First-principles data

RuWMo2 (space group Fm-3m); DFT (r2SCAN); atomic volume 15 Å³ per atom
NaTlO2 (space group R-3m); r2SCAN+rVV10; ΔHf -1.3 eV per atom
RuWN (space group P4/nmm); DFT (PBEsol); lowest zone-center optical phonon frequency (negative if imaginary) 83.84 cm-1
B1 strontium monotelluride, uniaxially strained by -3% along [001], zero transverse strain; GW (G0W0@PBE); calculated direct gap Eg,dir 3.378 eV [measured: unstrained SrTe (Fm-3m): smallest direct gap = 3.6 eV (optical spectroscopy)]
magnesium metasilicate ilmenite, at 3 GPa; GLLB-SC; calculated direct gap Eg,dir 10.07 eV [measured: MgSiO3 (enstatite, Pbca) at ambient pressure: band gap = 8.8 eV (300 K, normal-incidence specular reflectance)]
hcp lanthanum metal, -0.75% (10-10) biaxial strain; PET-MAD-S 1.6 (machine-learned potential); atomic volume 36 Å³ per atom [measured: unstrained La (Fm-3m): volume = 37.13 Å³/atom (diffraction)]
2H-tin(IV) sulfide (space group P-3m1), -1% (0001) biaxial strain; LDA (VWN); CBM effective mass 0.36 m0
Mo1 Ta1 Ti1 (space group P3m1); AM05; atomic volume 16 Å³ per atom